At the SCAN level, LiAg2BiCl6 [R3, no. 146] shows a m_e* of 0.90 m_e.

According to DFT (r2SCAN), CoCuBi3 [P63mc, no. 186] has a computed band gap E_g of 0.0 eV.

According to hybrid DFT (HSE06), LiCd2AlSe4 [I-4, no. 82] has a cell parameter a of 5.896 Å, a unit-cell parameter c of 11.87 Å, a theoretical density of 4.626 g/cm³ and an average nearest-neighbor distance of 2.482 Å.

At the PBEsol+DMFT level, Fe3Ir [P63/mmc, no. 194] (-1.5% isotropic strain within the (0001) plane) shows a computed band gap E_g of 0.0 eV.

At the mBJ level, B6As5Sb [Pm, no. 6] shows a computed band gap E_g of 1.4 eV.

At the DFT-PBEsol level, Mo15Sn2Se19 [R-3c, no. 167] (-2% isotropic strain within the (0001) plane) shows a lowest optical-branch frequency at the BZ center (negative for an imaginary mode) of 29.27 cm-1.

At the DFT (LDA) level, O'3-NaNiO2 [C2/m] shows an average volume per atom of 9 Å3/atom. Experimentally, it has a volume of 9.98 Å³/atom (diffraction).

According to DFT-PBEsol, CsCl-type TiRu has an average volume per atom of 14 Å3/atom. In experiments on it, the volume is 14.42 Å³/atom (diffraction).